formula	symmetry	system	lab value	theory	remark	isotropic aggregate V_P [km/s]	polycrystalline shear wave velocity [km/s]	Debye temperature derived from elastic moduli [K]
B3 OZn	-	-	OZn (P63mc): longitudinal speed of sound = 5.96 km/s (Voigt-Reuss-Hill average of measured elastic constants), transverse speed of sound = 2.84 km/s (293 K), Debye temperature = 419 K (298 K, from elastic constants, sound velocities)	MACE-MPA-0 (machine-learned potential)	-	5.826	2.759	399.0
CdPbO3	Pm-3m	-	-	MACE-MPA-0 (machine-learned potential)	-	4.081	1.926	263.1
zinc blende Si₀.₅Sn₀.₅	-	-	-	PBEsol	-	4.989	2.910	320.5
diamond (C)	-	-	longitudinal speed of sound = 18.108 km/s (cubic, 298 K, quasi-isotropic), transverse speed of sound = 12300 m/s, or 12.3 km/s (diamond), Debye temperature = 1840 K (diamond, measured at about half the Debye temperature)	PBEsol	-	18.02	12.18	2225
Ga4SbAs3	P-43m	-	-	PBEsol	-	4.591	2.655	303.6
B2 LaMg	Pm3̄m	-	-	PET-MAD-S 1.6 (machine-learned potential)	-	3.584	1.951	205.0
cubic O₃SrTi	Pm3̄m	relaxed from Pm-3m	longitudinal speed of sound = 8.029 km/s (perovskite, 298 K, Hill average of single-crystal elastic constants, ultrasonic pulse), transverse speed of sound = 4.778 km/s (perovskite, 298 K, Hill average of single-crystal elastic constants, ultrasonic pulse), Debye temperature = 515 K (from heat capacity below 9 K, on a single crystal)	rigid-ion Morse (force field)	-	7.676	4.368	630.2
cubic CoMn	Pm3̄m	-	-	MEAM (force field)	-	5.148	1.977	296.8
rock-salt InN	Fm-3m	-	InN (wurtzite, P63mc): Debye temperature = 660 K (calorimetric, calorimetry)	vdW-DF2	-	5.285	3.177	428.2
cubic MoNb	Pm3̄m	-	Nb0.5Mo0.5 (alloy, bcc, Im-3m): Debye temperature = 380 K (calorimetric)	SevenNet-l3i5 (machine-learned potential)	-	5.473	2.127	278.8
cubic CsCdCl3	Pm-3m	-	-	PET-OMAD-S (machine-learned potential)	-	3.645	1.984	216.5
tetragonal CrN₂Zr	P4/mmm	-	-	PBE	-	8.045	4.747	706.3
monoclinic ordered Sn₀.₅Ge₀.₅Si₂N₄	Pm	-	-	PBEsol	-	8.543	4.405	647.0
cubic HfO₆PbSr₂	Fm3̄m	-	-	MACE-MPA-0 (machine-learned potential)	-	5.754	3.187	429.9
L12 Cu₃Pt	-	-	-	PET-OMat-S (machine-learned potential)	-	4.543	2.240	319.7
cubic CdLa₂S₄	Fd3̄m	-	-	MACE-MPA-0 (machine-learned potential)	-	4.182	1.944	211.5
cubic NbRh₃	Pm3̄m	-	-	CHGNet 0.3.0 (machine-learned potential)	-	5.213	2.109	288.7
cubic OsPb	P2₁3	-	-	PET-MAD-S 1.6 (machine-learned potential)	-	3.255	1.508	189.7
cubic CsI₃Tl	Pm3̄m	-	-	SevenNet-0 (machine-learned potential)	-	1.736	0.737	67.63
pyrite-type As₂Si	Pa3̄	-	-	PET-OMAD-S (machine-learned potential)	-	5.384	3.132	392.8
zinc blende BrCu	-	-	longitudinal speed of sound = 3.33 km/s (single crystal, low temperature, resonant Brillouin scattering), Debye temperature = 207 K (300 K)	PBEsol	doubtful	3.736	1.490	180.1
NaCl-type BaO	-	-	longitudinal speed of sound = 4.523 km/s (rock salt, 298 K, adiabatic, Hill average of single-crystal constants, ultrasonic pulse), transverse speed of sound = 2.473 km/s (rock salt, 280 K, adiabatic, Hill average of single-crystal constants, ultrasonic pulse), Debye temperature = 291.6 K (rock salt, 298 K, from elastic constants, Hill average of single-crystal constants)	MACE-MPA-0+D3(BJ) (machine-learned potential)	-	4.420	2.459	294.2
cubic CsF₆KMn	F4̄3m	-	-	MACE-MPA-0 (machine-learned potential)	-	3.835	2.052	256.2
cubic Co₂Mo	Fd3̄m	using the NbCo₂ cell parameters	-	PET-OMat-S (machine-learned potential)	-	5.853	3.319	471.6